formula  space group  case  functional  remark  result  measured
Ru3PtPdNi  Pmm2  -  PET-OMat-S (machine-learned potential)  -  softest optical mode frequency at q = 0 (negative if unstable) 98.64 cm-1  -
HfZr  P$\bar{6}$m2, hexagonal  at 1.5 GPa  MACE-MPA-0 (machine-learned potential)  -  softest optical mode frequency at q = 0 (negative if unstable) 64.32 cm-1  -
NbMo$_{2}$GeSi$_{5}$  Cm, monoclinic  -  MACE-MPA-0 (machine-learned potential)  -  softest optical mode frequency at q = 0 (negative if unstable) 162.3 cm-1  -
Ag$_{2}$FBr  P4/nmm, tetragonal  -  PBE  -  softest optical mode frequency at q = 0 (negative if unstable) -48.30 cm-1  -
YAlO$_{3}$  R32, rhombohedral  -2% uniaxial strain along [0001]  PBEsol  -  softest optical mode frequency at q = 0 (negative if unstable) 119.0 cm-1; mean high-frequency relative permittivity 3.992; static refractive index n(0) averaged over directions 1.998; extraordinary minus ordinary refractive index -0.091  unstrained YAlO3 (Pnma): refractive index 1.938 (at 589 nm), size of the birefringence 0.017 (single crystal, at 589 nm); unstrained YAlO3 (orthorhombic distorted perovskite (Pbnm), Pnma): electronic permittivity 3.625 (single crystal, along b, 300 K, spectroscopic ellipsometry)
Ir4GeSi3  Pm  -  MACE-MPA-0 (machine-learned potential)  -  softest optical mode frequency at q = 0 (negative if unstable) 64.17 cm-1  -
wurtzite MgSe  -  -  PET-OMAD-S (machine-learned potential)  -  softest optical mode frequency at q = 0 (negative if unstable) 42.08 cm-1  -
half-Heusler ScNiBi  F$\bar{4}$3m, cubic  -  LDA  -  softest optical mode frequency at q = 0 (negative if unstable) 191.2 cm-1  -
Li2RhGa  F-43m  -  MACE-MPA-0 (machine-learned potential)  -  softest optical mode frequency at q = 0 (negative if unstable) 166.1 cm-1  -
InAl$_{2}$NAs$_{2}$  I$\bar{4}$m2, tetragonal  -  PET-OMat-S (machine-learned potential)  -  softest optical mode frequency at q = 0 (negative if unstable) 56.84 cm-1  -
BiSb  R3m  +3% biaxial strain in the (11-20) plane  PET-OMat-S (machine-learned potential)  -  softest optical mode frequency at q = 0 (negative if unstable) 99.56 cm-1  -
PbSn$_{2}$C$_{3}$  P3m1, trigonal  -  PBEsol  -  softest optical mode frequency at q = 0 (negative if unstable) 66.34 cm-1  -
dolomite CaMgC$_{2}$O$_{6}$  -  -3.6% biaxial strain in the (0001) plane  PBEsol  -  softest optical mode frequency at q = 0 (negative if unstable) 112.8 cm-1; mean high-frequency relative permittivity 2.820; static refractive index n(0) averaged over directions 1.679; extraordinary minus ordinary refractive index -0.167  unstrained CaMgC2O6 (dolomite, R-3): refractive index 1.626 (single crystal, at 589 nm, mean of the principal indices), size of the birefringence 0.179 (at 589 nm, uniaxial negative)
LiICl$_{2}$  R$\bar{3}$m, rhombohedral  -  PBEsol+D3(BJ)  -  softest optical mode frequency at q = 0 (negative if unstable) -160.5 cm-1  -
InAlN$_{2}$  P3m1, trigonal  -  PBE+D3(BJ)  -  softest optical mode frequency at q = 0 (negative if unstable) 142.2 cm-1  -
Cu2O  Pn-3m  -  PBE  -  softest optical mode frequency at q = 0 (negative if unstable) 68.81 cm-1  -
In$_{3}$GaAs$_{4}$  R3m, rhombohedral  +0.8% biaxial strain in the (0001) plane  PBEsol  -  softest optical mode frequency at q = 0 (negative if unstable) 35.55 cm-1  -
Sn$_{3}$C$_{3}$Si$_{2}$  P3m1, trigonal  -  PET-MAD-S 1.6 (machine-learned potential)  -  softest optical mode frequency at q = 0 (negative if unstable) 61.75 cm-1  -
BaPd$_{2}$P$_{2}$  I4/mmm, tetragonal  started as I4/mmm  MACE-MPA-0 (machine-learned potential)  -  softest optical mode frequency at q = 0 (negative if unstable) 28.06 cm-1  -
TaNbP2  Imm2  +1% uniaxial strain along [100], other dimensions held  PBEsol  doubtful: the k-mesh, or the interpolation on it, may be too coarse  softest optical mode frequency at q = 0 (negative if unstable) 159.1 cm-1  -
NiSi  Pmmn, orthorhombic  +3.6% biaxial strain in the (010) plane, other dimensions held  SevenNet-0 (machine-learned potential)  doubtful: it relaxed to a cell whose proportions differ from the given one's by over 8%  softest optical mode frequency at q = 0 (negative if unstable) 126.1 cm-1  -
TeMoO$_{6}$  P4mm, tetragonal  on the lattice of WMoO6  PBEsol  doubtful  softest optical mode frequency at q = 0 (negative if unstable) -119.8 cm-1  -
SrSnO3  Imma  -3% biaxial strain in the (001) plane  rigid-ion Morse (force field)  -  softest optical mode frequency at q = 0 (negative if unstable) 65.25 cm-1  -
MnFe$_{3}$B$_{4}$  Pm, monoclinic  -  MACE-MPA-0 (machine-learned potential)  -  softest optical mode frequency at q = 0 (negative if unstable) 172.1 cm-1  -